First-principles data

r2SCAN meta-GGA gives Ti5WCo4 [P4/mmm] a formation energy from the elements of -0.22 eV atom⁻¹.

PET-OMat-S (machine-learned potential) predicts that Au1 Ga1 Ni1 Sc1 [No. 186] has a C44 of 43.63 GPa, a Poisson's ratio (Hill) of 0.335, a v_L (polycrystal) of 4.343 km s⁻¹, an aggregate shear-wave velocity V_S of 2.162 km s⁻¹ and a θ_D^el of 282.8 K.

r2SCAN meta-GGA gives Cd4ZnGaN2 [P-6m2] (on the lattice of Co4ZnGaN2) a DOS within ~0.2 eV of E_F of 0.393 states/eV per atom, a G_VRH of 77.57 GPa, a Young's modulus E in the Hill approximation of 223.1 GPa, a C11 of 605.2 GPa, a C12 of 555.9 GPa and a C13 of 596.1 GPa.

r2SCAN meta-GGA predicts that Mn2 Pb2 S1 Te3 [No. 12] (with the lattice vectors of Pb2Cd2STe3) has an average nearest-neighbor distance of 2.953 Å and a mean Mn-site bond distance (CN = 6) of 2.998 Å.

rVV10 predicts that C5H3I2N [No. 42] (under uniaxial strain of +1.5% in the [100] direction) has a mean atomic volume of 15.9 Å3/atom. Experimentally, unstrained C5H3I2N (Fmm2) has a volume of 16.30 Å³/atom (148 K, diffraction).

LAK gives Cd4 O8 Si1 Sn1 [No. 10] (under 6 GPa pressure) a hole effective mass m_h* harmonically averaged over directions of 5.644 m₀.

DFT-LDA gives D019 Fe3Ga [No. 194] (under uniaxial strain of +2% in the [0001] direction) a mean atomic volume of 11.2 Å3/atom. In the lab, unstrained Fe3Ga (Pm-3m) shows a volume of 12.67 Å³/atom (diffraction).

DFT-LDA predicts that Ga1 Rh1 V6 [No. 200] (remark: doubtful: it includes the strain energy of another functional's geometry) has a formation energy from the elements of -0.28 eV atom⁻¹.

DFT (PBEsol) gives Ta2 V3 W1 [No. 166] (-2% equibiaxial strain in (11-20)) a mean atomic volume of 14.9 Å3/atom.

r2SCAN meta-GGA gives ferroelectric LiTaO3 [R3c] (+3.38% shear strain between [0001] and [11-20]) (remark: doubtful) a hole effective mass m_h* harmonically averaged over directions of 1.994 m₀.

HSE12 predicts that Al1 As1 Cd1 Te1 [No. 160] has a mean atomic volume of 28.0 Å3/atom.

vdW-DF-cx gives Cu1 Sr1 [No. 221] a bulk modulus K of 39 GPa.

DFT (PBEsol) predicts that B2 Mn5 [No. 15] has a net magnetization of 0.26 μB/atom.

r2SCAN meta-GGA predicts that C4 Si3 Zr1 [No. 38] (with the lattice vectors of TiSi3C4) has an average nearest-neighbor distance of 1.880 Å and a mean Zr-site bond distance (CN = 4) of 2.068 Å.

HSE06 hybrid DFT gives Cu1 In1 Se2 [No. 166] (+3% equibiaxial strain in (0001)) a mean atomic volume of 21.1 Å3/atom. In the lab, unstrained Cu1 In1 Se2 (I-42d) shows a volume of 24.24 Å³/atom (diffraction).

HSE06 hybrid DFT gives BaMgC2N4 [R-3m] (remark: doubtful) a hole effective mass m_h* harmonically averaged over directions of 0.982 m₀.

SCAN gives B4 Co1 Fe1 Ni6 [No. 38] (under 12 GPa pressure) a net magnetization of 0.36 μB/atom.

r2SCAN meta-GGA predicts that Fe3 Mn2 Pt5 [No. 123] (with the lattice vectors of Mn2Fe3Ni5) (remark: doubtful: it relaxed to a cell whose proportions differ from the given one's by over 8%) has a DOS within ~0.2 eV of E_F of 0.507 states/eV per atom, a spin polarization near E_F of -23.47 %, a G_VRH of 165.7 GPa, a Young's modulus E in the Hill approximation of 446.6 GPa, a C11 of 745.9 GPa and a C12 of 248.9 GPa.

LDA (VWN) predicts that Se2 Te4 Ti3 [No. 187] has a DOS within ~0.2 eV of E_F of 0.681 states/eV per atom.

PET-OMat-S (machine-learned potential) gives Co4 Pd1 Pt1 [No. 156] a G_VRH of 78.67 GPa, a Young's modulus E in the Hill approximation of 208.1 GPa, a C11 of 338.4 GPa, a C12 of 151.1 GPa, a C13 of 116.4 GPa and a C33 of 321.7 GPa.

vdW-DF-cx gives Mg1 N2 Si1 [No. 8] (remark: doubtful) a hole effective mass m_h* harmonically averaged over directions of 1.302 m₀.

SOGGA gives C3 Hf2 Nb2 [No. 12] (remark: doubtful: it includes the strain energy of another functional's geometry) a formation energy from the elements of -0.83 eV atom⁻¹.

r2SCAN meta-GGA gives Cd6 Se5 Te1 [No. 164] a mean atomic volume of 23.9 Å3/atom.

DFT (PBEsol) gives Al4 As4 B3 N3 [No. 160] a formation energy from the elements of -0.17 eV atom⁻¹.